{"formula": "cubic lithium antimonide", "xc": "hybrid DFT (HSE06)", "calculated least direct gap [eV]": 3.11, "calculated band gap with spin-orbit coupling [eV]": 0.99, "measured": "band gap 1.25 eV (β); Li3Sb (Fm-3m): smallest direct gap 3.1 eV (film, optical)"}